crystal	symmetry	system	measured	method	calculated band gap [eV]
orthorhombic Mg₂TiO₄	Imma	lattice fixed to that of Mg₂SiO₄	-	r²SCAN	3.94
hexagonal SrMgGa₄	P6̄m2	-	-	r²SCAN	0.00
scheelite-type CaMoO₄	I4₁/a	biaxial ε∥ = -2%, (001) plane	unstrained CaMoO4 (I41/a): band gap 4.76 eV (single crystal, optical absorption edge)	HSE06@PBE	5.23
LiS8	Cm	-	-	WC	0.00